Formula & Space group & expt. & Method & Theoretical band gap [eV] \\
\hline
rock-salt SnTe & Fm3̄m & band gap = 0.2 eV & r2SCAN+rVV10 & 0.00 \\